Within DFT (PBEsol), a (11-20)-oriented surface of Cu2Ni3Ru2 in R-3m (slab thickness = 6.5 Å) is found to have a calculated bandgap energy of 0.00 eV.

Within DFT-LDA, Sr4Zn in I4/mmm is found to have a density of states N(E) averaged over approximately E_F ± 0.4 eV of 1.113 states/eV per atom.

Within HISS, the (100) surface of β-ZrSi in Cmcm (11.2 Å film) is found to have a density of states N(E) averaged over approximately E_F ± 0.2 eV of 0.460 states/eV per atom.

Neutral He at an interstitial site in CuSrLiF6 in P312 (27-atom supercell, elemental reference states) was studied in SevenNet-l3i5+D3(BJ) (machine-learned potential), where its E_f equals -0.40 eV.

The (101) surface of V3Mo2Pd in P4/mmm (8.7 Å film) was studied in DFT (r2SCAN), where its work function Φ equals 3.54 eV.

A (100)-oriented surface of Sn2Mg2Sr in P4/nmm (slab thickness = 9.5 Å) was studied in hybrid DFT (HSE06) (remark: doubtful: it includes the strain energy of another functional's geometry), where its specific surface energy equals 0.60 J m-2.

Within hybrid DFT (HSE06), a Hf substitutional on Ta in TaTi2Si6 in C222 (on 1 of 4 sublattice sites) is found to have an energy of substitution of 0.55 eV.

A Lu substitutional on Ru in CsCl-type ruthenium monoaluminide (on 1 of 16 sublattice sites) was studied in hybrid DFT (HSE06), where its energy of substitution equals 0.73 eV.

Within DD-RSH-CAM, a neutral vacant Mg site in MnMgO2 in C2/m (32-atom simulation cell) is found to have a calculated energy gap between occupied and unoccupied states of 3.640 eV, a net μ_spin per cell of 2 μB and a maximum spin magnetic moment on a single atom of 4.505 μB.

In experiments on undoped SnO2 (P42/mnm), the band gap is 3.6 eV (300 K, optical). Within DD-r2SCANH, an As substitutional on O in rutile tin(IV) oxide in P42/mnm (As doping level: 6.25%) (remark: doubtful) is found to have a calculated widest band gap in the vicinity of the Fermi level of 2.041 eV.

Within DFT (PBEsol), a S substitutional on Cl in AuAgCs2Cl2Br4 in I4/mmm (on 1 of 8 sublattice sites) is found to have an energy of substitution of 2.51 eV.

A Pd substitutional on Ag in Ag2CaO4 in I41/a (on 1 of 8 sublattice sites) was studied in AM05, where its net μ_spin per cell equals 1 μB and its maximum spin magnetic moment on a single atom equals 0.408 μB.

Within hybrid DFT (HSE06), a (110)-oriented surface of CrV3 in P4/mmm (slab thickness = 4.1 Å) is found to have a density of states N(E) averaged over approximately E_F ± 0.2 eV of 1.130 states/eV per atom.

Al3CuIr2Ru2 in R-3m was studied in DFT (PBEsol), where its lowest zone-centre optic mode frequency (negative when imaginary) equals 120.7 cm⁻¹.

Within hybrid DFT (HSE06), RbNaCdSe2 in Cccm is found to have a calculated bandgap energy of 2.34 eV.

Sn4Si4C3Ge5 in P1 was studied in DFT (r2SCAN), where its lattice constant a equals 3.797 Å, its lattice parameter b equals 8.586 Å and its c lattice constant equals 10.14 Å.

Within DFT (PBEsol), a vanadium substitutional on Zn in spinel zinc gallium oxide in Fd-3m (on 1 of 4 sublattice sites) is found to have an energy of substitution of 0.98 eV.

A (010)-oriented surface of IrFe5 in Cmmm (slab thickness = 4.3 Å) was studied in DFT (PBEsol), where its density of states N(E) averaged over approximately E_F ± 0.2 eV equals 1.387 states/eV per atom, its spin polarization near E_F equals -73.24 % and its maximum spin magnetic moment on a single atom equals 3.011 μB.

Within SevenNet-l3i5 (machine-learned potential), Mo4CrV4 in C2/m is found to have a volume of 14.2 Å³/atom.

A (110)-oriented surface of Zr2Hf3C2N3 in I4mm (slab thickness = 9.1 Å) was studied in DFT (r2SCAN), where its work function Φ equals 2.53 eV.

Bi2GaHf6 in P-62m was studied in HSE12s, where its density of states N(E) averaged over approximately E_F ± 0.2 eV equals 0.262 states/eV per atom.

Cd substituting for In (site 2 of 3) in MgZr2In5 in Pbam (1 in 20) was studied in HSE12s, where its density of states N(E) averaged over approximately E_F ± 0.4 eV equals 0.316 states/eV per atom.

Pb3Se2S in Cmcm was studied in hybrid DFT (HSE06) (remark: doubtful: the gap is so narrow that the bands may be inverted), where its CBM effective mass equals 0.06 mₑ.

The (11-20) surface of Ti4InC2P in P-6m2 (7.8 Å film) was studied in DFT (r2SCAN), where its work function Φ equals 3.75 eV.

The (110) surface of Y2Pt2In3 in C2/m (11.9 Å film) was studied in r2SCAN+SOC, where its density of states N(E) averaged over approximately E_F ± 0.2 eV equals 0.613 states/eV per atom.

Within DFT-LDA, Bi substituting for Te in Cu2CdGeTe4 in I-42m (12.5% Bi) is found to have a calculated energy gap between occupied and unoccupied states of 0.000 eV.

Within r2SCAN+rVV10, a (100)-oriented surface of PtTa in Pmma (slab thickness = 11.5 Å) is found to have a specific surface energy of 2.76 J m-2.

TlMgCsF4 in I4mm was studied in hybrid DFT (HSE06), where its volume equals 18.2 Å³/atom.

MoNb8 in I4/mmm was studied in PET-MAD-S 1.6 (machine-learned potential), where its lowest zone-centre optic mode frequency (negative when imaginary) equals 87.33 cm⁻¹.

Within GFN1-xTB (tight binding), Mo2ReW2S6Se4 in Cm is found to have a volume of 17.8 Å³/atom.

Within hybrid DFT (HSE06), a Li substitutional on Cd in Cd4Pt2Ba in P42/mnm (on 1 of 16 sublattice sites) is found to have a density of states N(E) averaged over approximately E_F ± 0.4 eV of 0.323 states/eV per atom.

Experiment gives CuScBaS3 (Cmcm) an optical gap of 2.06 eV (at an unstated temperature, by diffuse reflectance, on a powder). Within hybrid DFT (HSE06), an As substitutional on S (6-fold site) in CuScBaS3 in Cmcm (on 1 of 18 sublattice sites) is found to have a calculated widest band gap in the vicinity of the Fermi level of 1.460 eV and a calculated energy gap between occupied and unoccupied states of 0.000 eV.